DFT results

ThNi2 (P6/mmm) (on the lattice of ThCu2) was studied in PBEsol (remark: without LO-TO splitting), where its highest-frequency Γ mode without LO–TO splitting equals 145 cm-1.
Within SevenNet-l3i5 (machine-learned potential), VTaSi4 (Amm2, #38) is found to have a cell volume per atom of 14.0 Å^3/atom.
Within PBEsol, Ca3AsBr3 (Pm-3m, #221) is found to have a lowest Γ-point phonon frequency excluding acoustic modes (imaginary reported as negative) of 38.69 cm-1, a one-third of the trace of the high-frequency dielectric tensor of 5.297, a long-wavelength refractive index n_∞ averaged over polarisation directions of 2.302 and an optical birefringence (extraordinary minus ordinary) of 0.000.
Ru3Sb (Pm-3m, #221) (in the unit cell of Ni3Sb) was studied in PBEsol, where its bulk modulus K equals 562 GPa.
Within PET-MAD-S 1.6 (machine-learned potential), SnGeO4 (P21/c) (-0.8% biaxial strain in the (001) plane) is found to have a cell volume per atom of 9.7 Å^3/atom.
Within LDA, Ta2W2GeSi7 (Imm2) is found to have a near-Fermi-level density of states (DOS, window half-width ≈ 0.4 eV) of 0.260 states/eV per atom.
Fe2Pt3Ni3 (P4mm, #99) ((001) plane strained biaxially by +1.5%, remaining dimensions unchanged) was studied in PBEsol, where its mean nearest-neighbour (NN) spacing equals 2.541 angstrom, its distance from platinum to the closest atom in its first coordination shell equals 2.568 angstrom and its maximum distance from Pt to its first-shell neighbors equals 2.771 angstrom.
Within PBE+U, BaSr2Cr6O12 (P-6, #174) is found to have an E_f of -2.54 eV/atom.
Within vdW-DF-cx, Ti5Mo2C3N4 (Imm2, #44) (remark: doubtful: it includes the strain energy of another functional's geometry) is found to have an E_f of -1.38 eV/atom.
ordered Ge0.3Si0.7 (Imm2, #44) was studied in HSE06@PBE, where its computed minimum direct energy gap equals 1.461 eV.
Within revPBE, hexagonal Mg2Ni (under biaxial strain of +1.2% in the (10-10) plane) is found to have a near-Fermi-level density of states (DOS, window half-width ≈ 0.4 eV) of 0.526 states/eV per atom.
Ba2PbSnO6 (Fm-3m) was studied in RPBE (remark: doubtful), where its G_VRH equals 66.47 GPa, its isotropic Young's modulus in the Voigt–Reuss–Hill (VRH) scheme equals 161.4 GPa, its single-crystal elastic constant C11 equals 194.8 GPa, its single-crystal elastic constant C12 equals 43.58 GPa, its single-crystal elastic constant C44 equals 61.00 GPa and its isotropic Poisson ratio (VRH) equals 0.214.
In2Al2S3Se (Pm) (-1.5% biaxial strain in the (010) plane) was studied in LDA (remark: doubtful), where its effective mass of electrons equals 0.38 m_e.
willemite-II silicon nitride (+3% axial strain in the [001] direction) was studied in PBEsol (remark: doubtful), where its effective mass of electrons equals 0.58 m_e. Experiment gives Si3N4 (amorphous) an electron mass of 0.5 m_e (film, approximate value).
LaNi2Si3 (P6/mmm) was studied in PBEsol, where its E_f equals -0.69 eV/atom.
Within PBE, a nanosheet of antimony trisulfide (Sb2S3) is found to have an electron affinity (EA) of 5.20 eV.
Ba2ZrTiO6 (P4/mmm, #123) was studied in PBE+U (remark: doubtful), where its effective mass of electrons equals 0.80 m_e.
Within PBE, BaSrZr2O6 (P4/mmm, #123) is found to have a computed band gap of 3.21 eV.
Be2BiBr (P3m1) was studied in PBE+D3(BJ), where its cell volume per atom equals 22.7 Å^3/atom.
Ti3Co3Ge2Si (P-6) (+2% biaxial strain in the (0001) plane) was studied in PBEsol, where its perpendicular strain ε_⊥ along the (0001) normal equals -2.104 %.
Within PBE, Li2GaAlO4 (C2/m, #12) is found to have a cell volume per atom of 8.7 Å^3/atom.
Within HSE06, arsenic telluride (As2Te3) (C2/m, #12) is found to have a computed minimum direct energy gap of 0.795 eV. When As2Te3 (C2/m) is measured, the band gap is 1.0 eV (298 K).
Within r2SCAN, Li2BiSbS4 (Pmma, #51) is found to have a unit cell dimension a of 5.556 angstrom, a cell parameter along the b axis of 5.352 angstrom, a lattice parameter c of 11.15 angstrom, a volumetric mass density of 4.736 g/cm³ and a mean nearest-neighbour (NN) spacing of 2.674 angstrom.
BaCaZr2O6 (P4/mmm) was studied in PBE, where its computed band gap equals 3.24 eV.
Within PBE, Y8NiIn3 (P6_3mc, #186) is found to have a unit cell dimension a of 10.46 angstrom and a lattice parameter c of 6.976 angstrom.
Within WC, anatase titanium dioxide (P = 6 GPa) is found to have a computed band gap of 2.06 eV. Experiment gives TiO2 (anatase, I41/amd) at ambient pressure a band gap of 3.2 eV.
Within rigid-ion Morse (force field), Mg2GeSiO6 (R3, #146) is found to have a single-crystal elastic constant C44 of 63.82 GPa, an isotropic Poisson ratio (VRH) of 0.302, a v_L (polycrystal) of 8.563 km s⁻¹, a transverse sound velocity v_t of the polycrystalline aggregate of 4.558 km s⁻¹ and an elastic Debye temperature θ_D of 713.9 K.
YCr4B4 (Ccce, #68) was studied in PBE, where its magnetic moment per atom equals 0.00 μB/atom.
Within AM05, a sheet of Cd3ZnBr8 is found to have a reciprocal of the direction-averaged inverse hole effective mass of 0.862 m_e.
Within PBEsol, Ru2CoNiAl4 (R-3m, #166) (uniaxial strain ∥ [0001]: +3.6%, transverse dimensions constant) is found to have a near-Fermi-level density of states (DOS, window half-width ≈ 0.2 eV) of 0.233 states/eV per atom.
Within PBE, ordered Ge0.5Si0.5O2 (F-43m, #216) is found to have an effective mass of electrons of 0.48 m_e.
AgIn (P4/mmm) was studied in PET-OMat-S (machine-learned potential) (remark: without LO-TO splitting), where its highest-frequency Γ mode without LO–TO splitting equals 117 cm-1.